Computed values

Within HSE06, a Ga dopant on an Al site in orthorhombic AlMnSi (space group #62) (1 of 8 replaced) is found to have a unit cell dimension a of 5.992 angstrom, a b of 3.009 angstrom, a unit-cell edge length c of 7.816 angstrom, an average distance from the impurity site to the 14 nearest atoms of 2.667 angstrom and a change in cell volume per atom of 0.221 %.
Within r2SCAN, a neutral Sn vacancy in MgSc2SnN4 (space group Pmm2) (32-atom cell, from the pure elements) is found to have a defect formation enthalpy ΔHf of 6.7 eV.
A 2D sheet of Pt3SnS8 was studied in HSE03+SOC, where its valence band maximum below the vacuum level equals 6.7 eV.
Within r2SCAN, BaCu2Si (space group Pmmn) is found to have a unit cell dimension a of 4.190 angstrom, a b of 6.626 angstrom and a unit-cell edge length c of 6.084 angstrom.
Within r2SCAN, Ni substituting for Pt (next to 12 Pt) in Pt7Sn (space group Fm-3m) (1 in 28) is found to have an energy of substitution of -0.1 eV.
L12 PtFe3 (space group #221) was studied in vdW-DF2, where its density of states within about 0.4 eV of the Fermi energy equals 1.085 states/eV per atom, its spin polarization near EF equals -45.31 % and its max. atomic spin moment ms equals 2.620 Bohr magnetons. As measured, it has an ordered moment of 2.7 μB (for Fe).
Within mBEEF, a neutral In vacancy in Ag9In2Bi (space group P4/mmm) (24-atom cell, from the pure elements) (remark: doubtful: it includes the strain energy of another functional's geometry) is found to have a defect formation enthalpy ΔHf of 0.9 eV.
A Nb dopant on a vanadium site in orthorhombic VTi3N4 (space group #65) (1 of 4 replaced) was studied in r2SCAN, where its density of states within about 0.4 eV of the Fermi energy equals 0.460 states/eV per atom.
triclinic MnLiAsO5 (space group #2) was studied in r2SCAN, where its max. atomic spin moment ms equals 2.678 Bohr magnetons.
Within r2SCAN, hexagonal Cd2Gd(11-20) (space group #191) (7.4 Å slab) is found to have a computed bandgap of 0.0 eV.
Within PBEsol, monoclinic Hf2YCa3As6 (space group #12) is found to have a density of states within about 0.4 eV of the Fermi energy of 0.285 states/eV per atom, a modulus of rigidity (Hill average) of 41.35 GPa, a Hill-averaged Young's modulus of 104.1 GPa, a Hill-averaged Poisson ratio of 0.259, a longitudinal wave velocity of the polycrystalline aggregate of 4.551 km/s and a S-wave velocity of the polycrystalline material of 2.596 km/s.
Within PET-MAD-S 1.6 (machine-learned potential), the (11-20) surface of MoGeO2 (space group R-3m) (8.4 Å film) is found to have a surface energy σ of 1.1 J/m².
A neutral Nb-on-Mo antisite (site 1 of 6) in orthorhombic Al4Mo11Nb (space group #38) (supercell of 32 atoms) was studied in r2SCAN, where its density of states within about 0.4 eV of the Fermi energy equals 0.387 states/eV per atom.
Within optB88-vdW, Ti6Ru4CuRh (space group I4/mmm) is found to have a density of states within about 0.4 eV of the Fermi energy of 0.636 states/eV per atom.
tetragonal Zn4BeS5(100) (space group #119) (7.4 Å slab) was studied in sX-LDA, where its electron affinity χ equals 3.3 eV.
Within HSE06+D3, a 2D sheet of orthorhombic ordered ZrS0.5Se1.5 (space group #31) (thickness 1 layer) is found to have a computed bandgap of 1.3 eV.
Within MS-B86bl, BaIn2Ga2 (space group I4/mmm) (remark: doubtful: it includes the strain energy of another functional's geometry) is found to have an E_form of -0.5 eV/atom.
A Zn dopant on a Sn site in rutile SnO2 (1 of 8 replaced) was studied in mBEEF (remark: doubtful: it includes the strain energy of another functional's geometry), where its energy of substitution equals 5.2 eV.
Within rMS-RPBEl, orthorhombic VBiO4(010) (5.9 Å slab) is found to have a valence band maximum below the vacuum level of 7.4 eV.
TiW2NbO8 (space group Cmm2) was studied in PBEsol+DMFT, where its largest persistent d-electron local moment in the paramagnet equals 0.083 Bohr magnetons, its max. instantaneous d moment equals 1.416 Bohr magnetons and its quasiparticle mass enhancement factor m*/mb equals 1.034.
hexagonal SnAuBa(11-20) (space group #194) (4.7 Å slab) was studied in PBEsol, where its surface energy σ equals 0.7 J/m².
monoclinic ordered Ga0.7Al0.3(110) (space group #12) (7.7 Å slab) was studied in r2SCAN, where its surface energy σ equals 0.5 J/m².
Within SevenNet-l3i5 (machine-learned potential), tetragonal AgZr2Sc2 (space group #139) is found to have a volume per atom of 22 Å³ per atom.
Within HSE06, Na substituting for Cd in Ag2CdSiSSe3 (space group Cm) (1 in 4) is found to have a computed widest band gap in the vicinity of the Fermi level of 1.564 eV and a computed highest occupied to lowest unoccupied eigenvalue gap of 0.000 eV.